Computed values

## PuSb in Fm-3m
r2SCAN results
cell volume per atom: 31.3 Å3/atom
measured: volume = 30.15 Å³/atom (diffraction)

## WSTe in F-43m
r2SCAN results
density of states within about 0.4 eV of the Fermi energy: 0.640 states/eV per atom

## Pd6AlSn2 in P-62m
PBEsol results
minimum optical phonon frequency ω_min at the Γ point (imaginary modes negative): 81.15 cm^-1

## Zr5Ti3Pd2Au2 in No. 44
r2SCAN results
K0: 132 GPa